AM05 predicts that Fe3Ni3AlSb (Amm2, no. 38) (-1.5% biaxial strain in the (001) plane) has a magnetic moment of 0.78 μB/atom.
DFT-PBE gives Pb6S3SeTe2 (P2/m) a lattice constant a of 7.642 Å, a lattice constant b of 4.411 Å, a lattice constant c of 10.81 Å, a density of 7.628 g/cm³, a mean distance to the nearest neighbour of 3.074 Å and a β of the conventional cell of 90.03 °.
DFT-PBEsol predicts that YSc2InN4 (R-3m, no. 166) (-3.6% uniaxial strain along [0001]) has a lowest optical phonon at the zone centre (negative if imaginary) of 106.2 cm⁻¹, a mean electronic relative permittivity of 10.12 and a long-wavelength refractive index (mean over directions) of 3.182.
DFT-PBEsol gives Y2ZnZrO6 (P2_1/c, no. 14) (remark: doubtful) an electron effective mass of 0.95 m_e.
MS2 gives Ga3AlAs4 (Pmm2, no. 25) (-1% biaxial strain in the (100) plane) a hole mass (harmonic mean over directions) of 0.171 m_e.
DFT (LDA) predicts that a sheet of TaMoSe4 has a work function of 5.68 eV.
WC gives Na2S (P6_3/mmc, no. 194) (at 4 GPa) a hole mass (harmonic mean over directions) of 0.541 m_e.
DFT (r2SCAN) gives SnGe (P6_3/mmc, no. 194) a formation energy of 0.29 eV/atom.
PET-MAD-S 1.6+D3(BJ) (machine-learned potential) gives PbZn5S3Se3 (Cm, no. 8) (remark: without LO-TO splitting) a highest zone-center phonon of 346 cm-1.
HSEsol gives In2SbAs (R3m) a computed band gap of 0.00 eV. As measured, InAs0.50Sb0.50 (alloy, zinc blende, F-43m) has a band gap of 0.11 eV (film, 5 K, magneto-infrared transmission).
DFT-PBE predicts that AlBN2 (P3m1, no. 156) (+2.25% shear strain between [1-100] and [11-20]) has an energy relative to the unstrained cell of 1.644 meV/atom and a shear stress of 2.776 GPa.
DFT-PBE predicts that YScO3 (P2/m, no. 10) (+0.5% biaxial strain in the (001) plane) has a hole mass (harmonic mean over directions) of 0.907 m_e, an energy relative to the unstrained cell of 0.208 meV/atom and a mean in-plane stress, positive in tension of 0.643 GPa.
DFT-PBEsol gives LaB6 (Pm-3m, no. 221) (+0.75% uniaxial strain along [001]) a density of states within about 0.2 eV of the Fermi level of 0.127 states/eV per atom, an energy relative to the unstrained cell of 0.843 meV/atom and a uniaxial stress, positive in tension of 3.565 GPa.
DFT-PBEsol gives InGa3As3Bi (Amm2, no. 38) (at 2 GPa) a longest distance from Ga to its first shell of neighbours of 2.667 Å and a change in volume of -3.198 %.
DFT-PBE gives AuGaO2 (P6_3/mmc, no. 194) (on the lattice of AgGaO2) (remark: doubtful) a density of states within about 0.2 eV of the Fermi level of 0.055 states/eV per atom.
DFT-PBEsol predicts that WSe3 (P4/nmm, no. 129) has a density of 5.215 g/cm³, a mean distance to the nearest neighbour of 2.338 Å, a lattice constant a of 6.628 Å, a lattice constant c of 6.100 Å and a mean distance from the Se site to its first shell of neighbours of 2.391 Å.